Computed values

[HISS] tin zirconium chloride SnZrCl₆ [R3̄]: calculated maximum gap around the Fermi energy = 3.764 eV, calculated electronic gap between occupied and empty levels = 3.764 eV
[DD-RSH-CAM] barium aluminum sulfide BaAl₄S₇ [Pmn2₁], As(S) (site 3 of 4), 1/14 substitution: calculated maximum gap around the Fermi energy = 2.405 eV, calculated electronic gap between occupied and empty levels = 2.405 eV, total spin moment m_s of the cell = 1 Bohr magnetons, highest spin moment of any atom = 0.375 Bohr magnetons
[DFT-r2SCAN] Mg2HgZnSe4 [I-42m], Be substituting for Mg, 1 in 8: calculated maximum gap around the Fermi energy = 1.625 eV, calculated electronic gap between occupied and empty levels = 1.625 eV
[DFT (LDA)] La3CuSnSe7 [P63], As substituting for Se (site 1 of 3), 1 in 14: calculated maximum gap around the Fermi energy = 1.188 eV, calculated electronic gap between occupied and empty levels = 0.000 eV
[DFT-HSE06] RbCd4P2As [R-3m]: calculated maximum gap around the Fermi energy = 0.610 eV, calculated electronic gap between occupied and empty levels = 0.610 eV
[DFT-HSE06] Ga₂B₂P₃Sb [P1], neutral V(Ga) (site 1 of 4), cell size N_atoms = 32: calculated maximum gap around the Fermi energy = 0.345 eV, calculated electronic gap between occupied and empty levels = 0.000 eV
[DFT-HSE06] cobalt aluminum chloride CoAlCl₆, Zn(Co) in a sheet, 1/4 substitution (remark: doubtful: the result may owe much to the strain of another method's geometry): calculated maximum gap around the Fermi energy = 2.658 eV, calculated electronic gap between occupied and empty levels = 0.174 eV
[DFT-HSE06] scandium indium gallium nitride Sc₄InGaN₆ [Pm], O(N) (next to 1 In and 5 Sc), 1/12 substitution: calculated maximum gap around the Fermi energy = 1.960 eV, calculated electronic gap between occupied and empty levels = 0.000 eV
[DFT-HSE06] cesium silver iron chloride (Cs₂AgFeCl₆) [Fm3̄m] (remark: not the ground state): calculated maximum gap around the Fermi energy = 1.888 eV, calculated electronic gap between occupied and empty levels = 1.888 eV, highest spin moment of any atom = 4.173 Bohr magnetons [expt.: band gap 1.55 eV, ordered moment 3.5 μB (for Fe, 1.5 K, neutron powder diffraction)]
[AM05] zinc(II) oxide (ZnO) [P3m1], neutral Hᵢ, cell size N_atoms = 30: calculated maximum gap around the Fermi energy = 0.509 eV, calculated electronic gap between occupied and empty levels = 0.000 eV [expt.: undoped ZnO (phase not stated): band gap 3.37 eV (direct, bulk, approximate)]
[rev-vdW-DF2] thortveitite (scandium disilicate), Te(Sc), 1/8 substitution (remark: doubtful): calculated maximum gap around the Fermi energy = 1.929 eV
[DFT-HSE06] orthorhombic lanthanum gallate [Pnma], P(O) (site 2 of 2), 1/24 substitution (remark: doubtful: the cell isn't fully relaxed): calculated maximum gap around the Fermi energy = 1.901 eV, calculated electronic gap between occupied and empty levels = 1.560 eV, total spin moment m_s of the cell = 1 Bohr magnetons, highest spin moment of any atom = 0.409 Bohr magnetons [expt.: undoped LaGaO3 (orthorhombic perovskite, Pnma): band gap 4.4 eV]
[DFT-r2SCAN] thallium aluminum molybdate (TlAlMo₂O₈) [P3̄m1]: calculated maximum gap around the Fermi energy = 4.349 eV, calculated electronic gap between occupied and empty levels = 4.349 eV
[DFT-HSE06] K2NiF4-type Ba₂ZrO₄, Ta(Zr), 1/5 substitution: calculated maximum gap around the Fermi energy = 3.994 eV, calculated electronic gap between occupied and empty levels = 0.000 eV
[DFT-PBEsol] LiZrPdIn intermetallic [F4̄3m], Cd(In), 1/8 substitution: calculated maximum gap around the Fermi energy = 0.678 eV, calculated electronic gap between occupied and empty levels = 0.000 eV
[DFT-PBEsol] scheelite-type barium molybdate, P(Mo), 1/4 substitution: calculated maximum gap around the Fermi energy = 3.478 eV, calculated electronic gap between occupied and empty levels = 0.053 eV [expt.: undoped BaMoO4 (scheelite, I41/a): optical gap 4.3 eV (powder, solid-state synthesis at 900 C, crystallite size 154 nm, UV-Vis absorption)]